{"formula": "tetragonal silver tetraiodomercurate(II)", "measured": "volume 36.01 Å³/atom (diffraction)", "xc": "r²SCAN+rVV10", "volume [Å³/atom]": 36.3}
{"formula": "Ir3 Sc2 Zr5", "sg": "P4/mbm", "xc": "r2SCAN meta-GGA", "volume [Å³/atom]": 21.1}
{"formula": "Cs2TeO3", "sg": "P-3", "xc": "r2SCAN meta-GGA", "volume [Å³/atom]": 26.6}
{"formula": "RbAg2TaSe4", "sg": "Ama2", "xc": "r²SCAN+rVV10", "volume [Å³/atom]": 29.7}
{"formula": "O2-type lithium cobaltate", "measured": "LiCoO2 (R-3m): volume 8.04 Å³/atom (298 K, diffraction)", "xc": "r²SCAN+U", "volume [Å³/atom]": 8.0}
{"formula": "Br2 Sr3 Tl2", "sg": "I4/mmm", "xc": "r²SCAN+rVV10", "volume [Å³/atom]": 31.2}
{"formula": "As4 Rh6 Tl1", "sg": "P-6m2", "xc": "r2SCAN meta-GGA", "volume [Å³/atom]": 15.7}
{"formula": "Ag1 Ba1 Pb1", "sg": "P-6m2", "xc": "r2SCAN meta-GGA", "volume [Å³/atom]": 32.5}